Calculated properties

| Formula | Symmetry | Case | experimental value | Functional | Remark | Calculated bandgap [eV] |
|---|---|---|---|---|---|---|
| layered perovskite RbLaTa$_{2}$O$_{7}$ | - | - | band gap 3.88 eV (powder, diffuse reflectance) | HSE06 | - | 3.9 |
| Rb$_{2}$SnTe$_{5}$ | I4/mcm | - | - | HSE06 | - | 1.1 |
| BaSi(PO$_{4}$)$_{2}$ | C2/m | - | - | r2SCAN0 | - | 8.6 |
| Rb$_{2}$LiGaF$_{6}$ | R$\bar{3}$m | - | - | DD-RSH-CAM with spin-orbit coupling | - | 13.2 |
| MgZrO$_{3}$ | R$\bar{3}$ | - | - | HSE06 | - | 6.3 |
| ZrIrSn | P$\bar{6}$2c | without spin polarization | - | r2SCAN | - | 0.0 |
| BeTe | F-43m | - | band gap 2.8 eV (zinc blende, 300 K, indirect, optical reflection) | HSE06 | - | 2.7 |
| Mg$_{2}$Ga$_{2}$Se$_{2}$S$_{3}$ | P1 | - | - | G0W0 with spin-orbit coupling | - | 3.9 |
| SrY$_{2}$Si$_{3}$O$_{10}$ | P$\bar{1}$ | - | - | HSE06 | - | 6.8 |
| powellite (CaMoO$_{4}$) | - | - | band gap 4.76 eV (single crystal, optical absorption edge) | G0W0 with spin-orbit coupling | - | 6.0 |
| zinc-blende InAs | F-43m | - | band gap 0.35 eV (bulk) | HSEsol | - | 0.4 |
| AgZnGaSe3 | Cm | - | - | HSE06 | - | 1.1 |
| Mg$_{2}$ZnTe$_{3}$ | Cc | - | - | HSE06 | - | 2.9 |
| Sm2Ge2O7 | C2/m | - | - | HSE06 | 4f levels left out | 5.7 |
| Sr$_{3}$Lu$_{4}$O$_{9}$ | R3 | - | - | HSE06 | - | 5.0 |
| BaV$_{13}$O$_{18}$ | P$\bar{1}$ | - | - | r2SCAN+U | - | 0.7 |
| ordered Mg$_{0.75}$Zn$_{0.25}$S | P$\bar{4}$3m | - | - | HSE06 | - | 4.1 |
| Mg2As2O7 | C2 | - | - | HSE06 | - | 5.5 |
| Bi$_{2}$(SeO$_{3}$)$_{3}$ | P2$_{1}$/c | - | - | DD-r2SCANH with spin-orbit coupling | - | 4.8 |
| CoPt3O6 | Cmmm | - | - | HSE06 | - | 1.3 |
| Dy$_{2}$Ru$_{3}$Ga$_{9}$ | Cmcm | - | - | r2SCAN | 4f levels left out | 0.0 |
| K2NiF4-type Sr$_{2}$TiO$_{4}$ | - | - | band gap 3.52 eV (powder, 295 K, diffuse reflectance) | r2SCAN | - | 2.4 |
| KIn$_{5}$S$_{8}$ | C2/m | - | - | HSE06 | - | 2.4 |
| ordered In$_{0.25}$Al$_{0.75}$As | P$\bar{4}$3m | - | - | G0W0 with spin-orbit coupling | - | 2.4 |
| Tl$_{4}$As$_{2}$S$_{5}$ | Cm | - | - | HSE06+D3 | - | 1.4 |
| Zn$_{3}$MnSe$_{4}$ | P$\bar{4}$3m | - | - | HSE06 | - | 2.4 |
| PbCu$_{2}$TeSe$_{2}$ | Cmc2$_{1}$ | - | - | HSE06 | - | 0.0 |
| defect chalcopyrite CdGa$_{2}$Te$_{4}$ | - | - | - | an optimally tuned hybrid with spin-orbit coupling | - | 1.9 |
| Mg2MnF6 | P-31m | - | - | HSE06 | - | 6.2 |
| Ba$_{2}$S$_{3}$ | I4$_{1}$md | - | - | DD-RSH-CAM with spin-orbit coupling | - | 3.3 |
| Sr$_{4}$Ta$_{2}$O$_{9}$ | P$\bar{3}$c1 | - | Sr4Ta2O9 (cubic): band gap 4.81 eV (powder) | r2SCANh | - | 5.6 |
| Al$_{10}$Si$_{2}$O$_{19}$ | Pm | - | - | DD-RSH-CAM | - | 8.4 |